hybrid DFT (HSE06) predicts that monoclinic Ca4PBr5 (No. 12) has a theoretical widest gap in the density of states around EF of 2.997 eV and a theoretical HOMO-LUMO gap of 2.997 eV.
HISS gives the (110) surface of NbMnCoGa (F-43m) (6.2 Å film) (remark: doubtful) a workfunction of 4.6 eV.
PET-OMat-S+D3(BJ) (machine-learned potential) predicts that a neutral Se interstitial in HfZr3S4Se4 (P1) (24-atom cell, from the pure elements) has a defect formation energy of 1.6 eV.
r2SCAN-L gives antiperovskite MgCo3C a near-Fermi-level density of states (DOS, window half-width ≈ 0.4 eV) of 0.680 states/eV per atom, a spin polarisation near the Fermi level of -17.86 % and a largest single-site spin moment (m_max) of 0.458 Bohr magnetons.
hybrid DFT (HSE06) predicts that Sn substituting for As in NaH4AsO5 (P21/m) (1 in 4) has a theoretical widest gap in the density of states around EF of 2.756 eV, a theoretical HOMO-LUMO gap of 2.699 eV, a cell spin magnetic moment of 1 Bohr magnetons and a largest single-site spin moment (m_max) of 0.870 Bohr magnetons.
MN12-SX predicts that the point defect Zn_S in rhombohedral gallium(II) sulfide (No. 166) (1 in 14) has a theoretical widest gap in the density of states around EF of 0.787 eV and a theoretical HOMO-LUMO gap of 0.182 eV. Experimentally, GaS (3-layer polytype, R-3m) has a band gap of 2.55 eV (film, room-temperature photoluminescence).
rev-vdW-DF2 predicts that a free-standing 2D crystal of rhombohedral Hf3SSe2Te3 (No. 146) (2 layers) (remark: doubtful) has a workfunction of 4.9 eV.
hybrid DFT (HSE06) predicts that the (110) surface of Fr5Br2I3 (C2/m) (15.2 Å film) has a valence band maximum below the vacuum level of 5.8 eV.
MACE-MPA-0 (machine-learned potential) gives Pt substituting for Ni in Co3Ni (P63/mmc) (1 in 6) a substitutional energy of -0.2 eV.
r2SCAN+D3(BJ)-ATM+SOC predicts that the (11-20) surface plane of hexagonal TaVB4 (tantalum vanadium boride) (No. 191) (4.6 Å film) has a workfunction of 5.3 eV.
DFT (r2SCAN) predicts that B1 uranium antimonide has a magnetization M of 1.4 μB per atom.
r2SCANh predicts that trigonal Rb2MgCrH6 (rubidium magnesium chromium hydride) (No. 164) has a magnetization M of 0.2 μB per atom.
DFT (PBEsol) gives the (001) surface plane of orthorhombic CaNiIn2 intermetallic (No. 63) (3.8 Å film) a theoretical energy band gap of 0.0 eV.
r2SCAN+rVV10 predicts that rhombohedral NiSnSb (nickel tin antimonide) (No. 166) has a near-Fermi-level density of states (DOS, window half-width ≈ 0.2 eV) of 0.482 states/eV per atom.
DFT (r2SCAN) predicts that the (110) surface plane of orthorhombic Ag3Cu7 intermetallic (No. 47) (6.1 Å film) (remark: doubtful: the cells may differ in a second way, such as a distortion that only some of them made, so their differences needn't come from the stated change) has a film thickness measured between the outermost atomic centers of 4.114 Å.
DFT (PBEsol) gives the (010) surface of ScInZnSe3 (P21/m) (7.7 Å film) a conduction band minimum below the vacuum level of 3.7 eV.